Simulation summary

formula & symmetry & functional & V/N [A^3/atom] & measured \\
\hline
C$_{5}$H$_{6}$Cl$_{2}$GaN & P$\bar{1}$, No. 2 & r2SCAN+rVV10 & 12.6 & volume = 13.29 Å³/atom (143 K, diffraction) \\
Zr$_{3}$AgGa$_{3}$ & C2/m, No. 12 & r²SCAN & 18.9 & - \\
Sr$_{4}$PbPt$_{4}$O$_{11}$ & P$\bar{1}$, No. 2 & r²SCAN & 14.3 & - \\
Mn$_{2}$Zn$_{6}$Al & Fmmm, No. 69 & r²SCAN & 14.0 & - \\
Mg$_{6}$FeGa$_{2}$ & P$\bar{6}$2m, No. 189 & r²SCAN & 19.0 & - \\
Ca$_{3}$RhO$_{6}$ & R$\bar{3}$, No. 148 & r²SCAN & 13.7 & - \\
Ca4La2Bi3O2 & I4/mmm & r2SCAN+rVV10 & 26.7 & - \\
SnTc(PO4)2 & C2/m & r²SCAN & 13.0 & - \\
AgAl5Te8 & P-42m & r2SCAN+rVV10 & 31.1 & - \\
MgNi & Fd-3m & r²SCAN & 14.8 & - \\
LaNiSiH & P4/nmm, No. 129 & r²SCAN & 16.1 & - \\
C4H7LiO2 & P21/c & r2SCAN+rVV10 & 8.7 & volume = 9.15 Å³/atom (100 K, diffraction) \\
BaCd$_{2}$Ge$_{2}$ & I4/mmm, No. 139 & r²SCAN & 25.1 & volume = 25.03 Å³/atom (298 K, diffraction) \\
Ta$_{4}$Mn$_{3}$Co & Pmmm, No. 47 & r²SCAN & 14.2 & - \\
(NH$_{4}$)$_{2}$Se$_{2}$ & Amm2, No. 38 & r2SCAN+rVV10 & 12.3 & - \\
FeSb$_{2}$O$_{4}$ & P4$_{2}$/m, No. 84 & r2SCAN+U & 16.8 & FeSb2O4 (P42/mbc): volume = 15.60 Å³/atom (diffraction) \\
Ca$_{2}$Ni$_{2}$Ga & Immm, No. 71 & r²SCAN & 19.3 & - \\
Sc2ZrInO & P4/mmm & r²SCAN & 17.7 & - \\
Ba4Rh2Ag5 & P2/m & r²SCAN & 27.9 & - \\
Sc$_{6}$AsP$_{2}$Se$_{3}$ & C2/m, No. 12 & r²SCAN & 19.9 & - \\
C$_{20}$H$_{10}$Cl$_{6}$O$_{2}$ & P$\bar{1}$, No. 2 & r2SCAN+rVV10 & 12.3 & - \\
In$_{2}$NpBr$_{6}$ & P2$_{1}$/c, No. 14 & r2SCAN+rVV10 & 34.0 & - \\
Cs$_{3}$Cd$_{2}$MnBr$_{9}$ & P$\bar{3}$m1, No. 164 & r2SCAN+U+rVV10 & 32.4 & - \\
La$_{3}$Rh$_{2}$Zn$_{9}$ & Immm, No. 71 & r²SCAN & 18.8 & - \\
TlY(SeO$_{4}$)$_{2}$ & P$\bar{3}$m1, No. 164 & r²SCAN & 18.4 & - \\
ScMoB$_{2}$ & Pmc2$_{1}$, No. 26 & r²SCAN & 11.5 & - \\
Ba$_{12}$Pd$_{6}$Au & Im$\bar{3}$, No. 204 & r²SCAN & 39.3 & - \\
RbTlS$_{5}$ & Cm, No. 8 & r2SCAN+rVV10 & 27.1 & - \\
La$_{2}$IrPt$_{4}$Ga$_{3}$ & P$\bar{4}$m2, No. 115 & r²SCAN & 19.3 & - \\
ZrTaV$_{2}$Ge$_{2}$ & P4mm, No. 99 & r²SCAN & 16.0 & - \\
Tl$_{3}$Ac$_{2}$NpTe$_{6}$ & C2/m, No. 12 & r2SCAN+rVV10 & 38.4 & - \\
ZrNiAs & P63/mmc & r²SCAN & 16.0 & - \\